Calculations on NaSnP in P63mc with r2SCAN+rVV10 (remark: without LO-TO splitting) yield an ω$_{max}$(Γ) of 326 1/cm.
With DFT-HSE06, we obtain for wurtzite AlN in P6$_{3}$mc (remark: without LO-TO splitting) an ω$_{max}$(Γ) of 745 1/cm. Measurements on AlN (F-43m) find a highest zone-centre phonon of 646 cm⁻¹ (film, infrared spectroscopic ellipsometry).
Calculations on Pb2MgMoO6 in R3 with DFT-r2SCAN (remark: without LO-TO splitting) yield an ω$_{max}$(Γ) of 788 1/cm.
With DFT-r2SCAN, we obtain for PrLuO$_{3}$ perovskite (remark: without LO-TO splitting) an ω$_{max}$(Γ) of 639 1/cm.
Calculations on Li2MgGeS4 in Pmn21 with DFT-r2SCAN (remark: without LO-TO splitting) yield an ω$_{max}$(Γ) of 419 1/cm.
With r2SCAN+rVV10, we obtain for K$_{2}$PdBr$_{6}$ in I4/m (remark: without LO-TO splitting) an ω$_{max}$(Γ) of 257 1/cm.
Calculations on Na$_{2}$SiO$_{3}$ in Cmc2$_{1}$ with DFT-r2SCAN (remark: without LO-TO splitting) yield an ω$_{max}$(Γ) of 1022 1/cm.
With DFT-r2SCAN, we obtain for ScHO in I4$_{1}$md (remark: without LO-TO splitting) an ω$_{max}$(Γ) of 1514 1/cm.
Calculations on PtGa$_{2}$Se$_{4}$ in I4/m with r2SCAN+rVV10 (remark: without LO-TO splitting) yield an ω$_{max}$(Γ) of 291 1/cm.
With r2SCAN+rVV10, we obtain for TlAgSe in Pnma (remark: without LO-TO splitting) an ω$_{max}$(Γ) of 162 1/cm.
Calculations on zircon-type ScPO$_{4}$ in I4$_{1}$/amd with DFT-r2SCAN (remark: without LO-TO splitting) yield an ω$_{max}$(Γ) of 1081 1/cm.
With DFT-r2SCAN, we obtain for ThSe$_{2}$ in Amm2 (remark: without LO-TO splitting) an ω$_{max}$(Γ) of 213 1/cm.
Calculations on Cs2HgF4 in I4/mmm with DFT-r2SCAN (remark: without LO-TO splitting) yield an ω$_{max}$(Γ) of 342 1/cm.
With DFT-HSE06, we obtain for dolomite-type BaTi(BO$_{3}$)$_{2}$ (remark: without LO-TO splitting) an ω$_{max}$(Γ) of 1251 1/cm.
Calculations on ZnAu(CN)$_{3}$ in Aem2 with DFT-r2SCAN (remark: without LO-TO splitting) yield an ω$_{max}$(Γ) of 2284 1/cm.
Calculations on RbTlI$_{2}$Br$_{2}$ in I4mm with DFT-r2SCAN (remark: without LO-TO splitting) yield an ω$_{max}$(Γ) of 175 1/cm.